Computed values

## atomic chlorine (one atom) on free-standing single-layer graphene with one V_C defect
HSE06-D3(BJ) on r²SCAN+rVV10 geometries results
remark: r2SCAN+rVV10 missed the one such barrier measured; the atom probably desorbs more easily than it passes; partly strain, at r2SCAN+rVV10's lattice constant
through-sheet diffusion barrier measured from the landing position: 3.92 eV

## MeOH adsorbed on amorphous Si3N4 with 4.3 NH2 and 4.3 NH per nm², molecular adsorption, coverage 0.86 nm⁻²
r²SCAN+rVV10 results
remark: one small patch, and a learned potential made the glass; the surface is metastable, as it has a lower form
surface preparation energy (distortion to the adsorption geometry): 0.05 eV
adsorbate deformation energy: 0.02 eV
interaction energy of the strained adsorbate and surface in the distortion/interaction analysis: -0.85 eV
non-local dispersion part of the adsorption energy: -0.19 eV
ΔZPE_ads: 0.04 eV
highest harmonic wavenumber of the adsorbate: 3350 1/cm

## P21/c monoclinic phase of Hf0.5Zr0.5O2 with Ga dopants on 6.25% of cation sites and Ta co-dopants on 6.25%, 0 GPa, Hf14Zr14Ga2Ta2O64 quasirandom supercell, single configuration
r²SCAN+rVV10 results
effective coordination of Ga atoms: 5.3
mean bond distance of Ga to its bonded neighbours: 2.003 angstrom
effective coordination of Hf atoms: 6.7
mean bond distance of Hf to its bonded neighbours: 2.124 angstrom
effective coordination of Zr atoms: 6.6
mean bond distance of Zr to its bonded neighbours: 2.132 angstrom

## gas-phase ion-pair formation e⁻ + SiHMeCl → SiHMe⁺ + Cl⁻ + e⁻
ωB97M-V//ωB97X-D3(BJ) results
remark: not checked against measurements
0 K thermochemical limit for the reaction: 8.38 eV

## Si3Ge (P-4m2) with Bi on 2.08% of the Si sites (7.5×10²⁰ cm⁻³), ordered alloy, periodic array of neutral dopants, site beside 2 Si and 2 Ge, at the undoped r2SCAN lattice, site symmetry mm2, no spin-orbit coupling
LAK on r²SCAN geometries results
remark: the same calculation in HSE06 missed its lab check; another form is close in energy, and other methods may prefer it
optical mass for the same number of electrons added to the frozen bands of the undoped host: 0.456 m_0
unscreened plasma frequency ħω_p (rigid-band model of the undoped host, same electron density): 1.51 eV

## hexagonal lanthanum(III) oxide (P-3m1), substitutional Y on the La site, M_tot = 0 μ_B at q = 0, M_tot = 1 μ_B at q = -1
r²SCAN results
remark: one charge would lose its carrier to a band; from an extrapolated curve; such values missed their lab check
energy released on relaxing charge state -1 from the equilibrium geometry of charge state 0 to its own: 0.71 eV
S (q = -1, from the q = 0 geometry): 24

## second intermediate in the aqueous cleavage of the Si-O bond of SiH(OH)2-OSiH3 (a cluster model of hydrogen silsesquioxane) by H3PO4, 3 further explicit waters, etchant at 1 mol/L, associative path; at this point: adduct
B3LYP-D4/C-PCM results
Si–O(leaving group) distance: 1.971 angstrom

## hydroxylated alpha-Al2O3 (0001) carrying 15.3 × 10¹⁴ bridging OH/cm², band of the symmetric Si-H stretch of SiH3 bonded to O (one mode per cell) at the reacting site after the step O-H* + SiH3(NSi2H6) → O-SiH3* + disilazane, 1.4 nm² surface cell
GGA-PBEsol results
remark: not checked against measurements; the product may have lower forms
IIR per cell (E ⊥ surface): 23 km/mol

## 1T-titanium(IV) selenide (P-3m1)
r²SCAN results
remark: without dispersion, so weakly bound layers or chains may lie too far apart; the lattice has imaginary phonons at 295 K in one or more functionals
cell length a: 3.560 angstrom
c: 6.319 angstrom
experiment: a = 3.539, c = 6.008 Å (1T high-temperature phase, single crystal, 300 K, synchrotron single-crystal XRD)

## bare monoclinic WO3(001), ordered monolayer of the amine C6H7N (R-NH2 → RNH2*, R = phenyl), 3.69 molecules per nm², 2 per cell
optB88-vdW on rev-vdW-DF2 geometries results
remark: not checked against measurements
reaction energy per molecule relative to the uncoated surface and gas-phase molecules (negative = favorable): -1.73 eV

## Cl segregated at the Σ9 (221)[1-10] symmetric tilt grain boundary in fcc Rh, preferred segregation site, areal solute density 1/0.87 nm⁻²
r²SCAN results
d_min(Cl-Rh) at the Cl solute: 2.34 angstrom
net Bader charge of the Cl solute: -0.41 e
Voronoi polyhedral volume of the Cl solute atom: 15.8 Å³

## acid ionization [Cu(HSO4)(H2O)3](aq) ⇌ H⁺(aq) + [Cu(SO4)(H2O)3]⁻(aq), ligand, in any protonation state: sulfate
r²SCAN-D4/SMD//B3LYP-D4 with no outer waters and a literature proton hydration energy results
remark: the same calculation in ωB97M-V/SMD missed its lab check; the method's mean absolute error on like measurements is 4.0 log units
acid dissociation constant (pKa) at 25 °C: 1.2

## the gas-phase dissociative electron attachment e⁻ + AlMe(Me-amd) → Al(Me-amd) + CH3⁻, Me-amd: N,N'-dimethylacetamidinato
B2GP-PLYP-D3(BJ)//ωB97X-D3(BJ) results
remark: not checked against measurements
0 K thermochemical limit for the reaction: 2.07 eV

## 180° polarization domain wall on (31-40) in wurtzite-structure ZnS, IDB* model, kink interval 3½ cells, step mechanism: kink motion, biaxial strain (in the plane perpendicular to the polarization axis): +4%
GGA-PBEsol results
remark: not checked against measurements
areal energy density of the domain wall: 121.1 mJ/m²
domain-wall sideways-motion barrier per unit area (entire wall advancing one step): 51.7 mJ/m²
ΔP between the adjacent domains: 117.5 μC cm⁻²

## decomposition of an adsorbed C6 chain to adsorbed CCCCC and a carbon adatom on silicon-terminated NiSi2(111), chain-C6: a chain of bare carbon atoms
rev-vdW-DF2 results
remark: not checked against measurements; the surface itself rearranges
ΔE of reaction with adsorbates at infinite separation: 1.90 eV

## nickel monosilicide (Pnma), pair of Pt atoms, each substituting for Ni,, MnP-type structure, 96-site supercell, pair separation 2.74 Å, lattice-site separation 2.65 Å, 3 shared host neighbors
r²SCAN results
off-center displacement of Pt (lower of 2 different values): 0.02 angstrom
distance of platinum from its nominal lattice position (greatest of 2 distinct values): 0.08 angstrom

## AlBr2I* dissociation to AlBr2* + I* on the Al3Sc(111) surface exposing both Al and Sc
harmonic transition-state theory on optB88-vdW//rev-vdW-DF2 results
remark: the same calculation in rev-vdW-DF2 missed its lab check on barriers; the saddle has no imaginary mode on a rigid slab
200 °C forward rate constant, log10(k/s⁻¹): 11.3
300 °C forward rate constant, log10(k/s⁻¹): 11.5
400 °C forward rate constant, log10(k/s⁻¹): 11.6
log10 of the site-normalized backward rate constant in s⁻¹ at unit coverages, 300 °C: 10.2
log10 of the reaction probability per incident gas molecule at 300 °C: 0.0

## tetragonal (P42/nmc) ZrO2:La with La at a cation-site fraction of 6.25% and compensating V_O at an O-site fraction of 1.56%, εxx = εyy = 0% referred to the polar phase's (001) plane, this phase's own lowest-energy orientation, one SQS realization, Zr30La2O63
HSE06 on r²SCAN+rVV10 geometries results
remark: not checked against measurements
calculated bandgap (counting any defect levels): 5.51 eV

## e + CH3I → H + CH2I+ + 2e (dissociative ionization, gas phase)
CCSD(T)//ωB97X-D3(BJ) results
0 K thermochemical limit for the reaction: 12.53 eV

## monoclinic zirconium oxide (P21/c), complex of substitutional C on the O site and a H interstitial, charge +3, at a 3-fold site of O, C1 symmetry, local vibrational mode: the 5th highest of 5, mainly a stretch of O-C
r²SCAN results
fraction of the mode's kinetic energy localized on the defect's C atom: 0.59
modal KE fraction (O neighbour, 1.46 Å from defect C): 0.29
fraction of the mode's kinetic energy localized on the defect's H atom: 0.06

## gas-phase reaction PtCl2(CO)2 + CH3OH → Pt(CH3O)Cl(CO)2 + HCl
PBE0-D3(BJ) on a saddle from the learned potential OrbMol-v2 results
remark: not checked against measurements; DFT didn't confirm this saddle
TS electronic energy relative to the isolated reactants (singlet surface, step 2 of 2): 74.0 kJ mol⁻¹

## amorphous TiO2 with 4.1 OH/nm², H2O adsorbed on a full inhibitor layer of acetic acid (bound by AcOH + OH* → C2H3O2* + H2O; 4.1 per nm²), surface cell area 1.46 nm²
optB88-vdW//r²SCAN+rVV10 results
remark: r2SCAN+rVV10 missed its lab check on layers' densities and losses; includes a rearrangement of the surface; one patch of a glass that a learned potential made
adsorption energy for molecular (undissociated) adsorption, negative if favorable: -0.68 eV

## reaction Ti(CH3)Cl3* + Si* → Ti(CH3)Cl2* + SiCl* on Si-terminated C54-TiSi2(111)
rev-vdW-DF2 results
remark: this method puts whole depositions too far uphill; the surface itself rearranges; a pose that displaces a surface atom is lower
ΔE of reaction with adsorbates at infinite separation: 0.19 eV

## interstitial O at the coincidence interface of tetragonal MoSi2(110) with two sheets of graphene, one solute atom per 0.71 nm², matched at 4:13 surface cells, rotated by 13.9°, graphene strained by 2.1% and 1.8%
r²SCAN+rVV10 results
remark: not checked against measurements; an idealized interface, with no sites tried inside the graphene
surface segregation energy of an interstitial solute from bulk MoSi2 onto the MoSi2 fracture surface (< 0 when bound): -4.78 eV

## germanium, Zn interstitial
G0W0@r²SCAN + r²SCAN relaxation energies results
remark: an unsure finite-size correction; a lower state may be missing; spin-orbit coupling matters here, and is left out; not converged with the cell's size; not checked against measurements
(+1/0) level relative to the valence band maximum: 0.50 eV

## a 3-atom Bi cluster on graphene, unreacted with the surface
GGA-PBEsol results
remark: the same calculation in r2SCAN+rVV10 missed its lab check
energy of the heaped or upright form less the flat-lying form: 0.05 eV

## aqueous-phase reaction of NH2O⁻ with GeH2(GeH3)-GeH3 (Ge cluster model) that breaks the Ge-Ge bond, 3 extra explicit H2O, [etchant] = 1 M, direct route, no adduct
B3LYP-D4/C-PCM results
remark: this method missed its lab check; ωB97M-V's barriers for Ge and SiGe are far above those from measured etch rates
Gibbs free energy rise ΔG (25 °C, between the two barrier-defining points of ωB97M-V): 123.4 kJ mol⁻¹

## As_2O≡Ga• centre near the interface of Al2O3 on Ga-terminated GaAs(001), 0.8 Å into the GaAs from interface 1, the upper cation-terminated (001) face of GaAs against Al2O3, total charge 0, reaction: Ga-H + H′2 → Ga-H′ + HH′
RPBE results
remark: one path at one site in one model; the start was held apart, and is no minimum; not checked against measurements
E_rel of the initial state (ref. charge-neutral passivated site alone and free H2): 2.00 eV

## the reaction BHOC(CH3)(CHC(CH3)(O))* → BOC(CH3)(CHC(CH3)(O))* + H* on Ir(111)
harmonic transition-state theory on rev-vdW-DF2 results
remark: this method missed its lab check on barriers; no saddle, as the path falls straight to the products
200 °C forward rate constant, log10(k/s⁻¹): 11.9
300 °C forward rate constant, log10(k/s⁻¹): 12.0
400 °C forward rate constant, log10(k/s⁻¹): 12.0
log10 of the site-normalized backward rate constant in s⁻¹ at unit coverages, 300 °C: 5.5

## amorphous oxide with a metal composition of In:Ga:Zn = 1:3:2, Zn atom (bonded to 4 O; 2.24 Å from the defect) at interstitial H (charge +1; as a hydroxyl; nearest metals Zn at 2.2 Å, Zn at 2.4 Å, Ga at 2.4 Å, Zn at 2.5 Å and Zn at 2.5 Å)
HSE06 on r²SCAN geometries results
remark: such values missed their lab check; a learned potential made the glass
⁶⁷Zn quadrupole coupling constant (C_Q): 36.3 MHz

## MoO(NH)Cl2* → MoO(HCl)NCl* on the Mo/N-terminated β-Mo2N(001) surface
harmonic transition-state theory on rev-vdW-DF2 results
remark: this method missed its lab check on barriers; a bond is so stretched that an adsorbate may be little more than its pieces
decadic logarithm of the backward rate coefficient in s⁻¹ at 300 °C: 11.5

## AlFI2* dissociation to AlI2* + F* on the CoAl(110) surface exposing both Al and Co
optB88-vdW//rev-vdW-DF2 results
remark: the same calculation in rev-vdW-DF2 missed its lab check; an adsorbate has partly split; the barrier may be too low, as DFT didn't follow the whole path
activation energy from the adsorbed reactant: 1.76 eV